HfTi$_{3}$Si$_{4}$ (Pmc2$_{1}$, No. 26) was studied in RPBE (remark: doubtful: it includes the strain energy of another functional's geometry), where its E$_{f}$ equals -0.72 eV per atom.

Within GFN1-xTB (tight binding), wurtzite copper monochloride (uniaxial strain ε = -2% along [1-100]) (remark: without LO-TO splitting) is found to have an ω$_{max}$(Γ) of 257 cm⁻¹. Experimentally, unstrained CuCl (F-43m) has a highest zone-centre phonon of 166 cm⁻¹ (4.2 K, inelastic neutron scattering).

RhCo (P3m1, No. 156) ((0001)-plane biaxial strain: -2.4%) was studied in DFT-PBE, where its net magnetization equals 0.87 μ_B/atom.

Within WC, PtCu$_{3}$As$_{2}$ (P-4m2, No. 115) is found to have a volume of 14.8 A^3/atom.

Within DFT (LDA), zinc blende gallium mononitride ((110) biaxial strain, ε$_{∥}$ = +3%, ε$_{⊥}$ = 0) is found to have a hole eff. mass (directional harmonic avg.) of 0.309 m_0, a ΔE vs. the undeformed cell of 29.80 meV/atom and an average in-plane stress (σ$_{xx}$ + σ$_{yy}$)/2 (tensile > 0) of 13.51 GPa. In experiments on unstrained GaN (hexagonal, P63mc), the hole mass is 0.8 m_e (300 K).

IrCoNiSi6 (I4mm) was studied in PET-OMat-S (machine-learned potential), where its Voigt–Reuss–Hill shear modulus equals 46.06 GPa, its VRH Young's modulus equals 125.7 GPa, its elastic stiffness c11 equals 218.3 GPa, its elastic stiffness c12 equals 98.15 GPa, its elastic stiffness c13 equals 139.8 GPa and its elastic stiffness c33 equals 212.3 GPa.

Within DFT-PBE, Ti4CN3 (P4/mmm) is found to have an E$_{f}$ of -1.56 eV per atom.

AuIn (Pm-3m, No. 221) was studied in rSCAN, where its density of electronic states g(E) within roughly 0.2 eV on either side of the Fermi level equals 0.420 states/eV per atom.

Ba$_{2}$LaAg$_{5}$S$_{6}$ (C2/m, No. 12) ((001)-plane biaxial strain: -2.4%) was studied in DFT-PBEsol, where its hole eff. mass (directional harmonic avg.) equals 0.736 m_0, its ΔE vs. the undeformed cell equals 9.228 meV/atom and its average in-plane stress (σ$_{xx}$ + σ$_{yy}$)/2 (tensile > 0) equals -2.727 GPa.

Gd4GeSb7 (P1) was studied in PBE+U, where its E$_{f}$ equals -0.70 eV per atom.

Ta$_{2}$WCrP$_{4}$ (P3m1, No. 156) was studied in SevenNet-l3i5 (machine-learned potential) (remark: without LO-TO splitting), where its ω$_{max}$(Γ) equals 417 cm⁻¹.

Within DFT-PBEsol, BAl$_{2}$P$_{2}$As (Imm2, No. 44) (remark: without LO-TO splitting) is found to have an ω$_{max}$(Γ) of 615 cm⁻¹.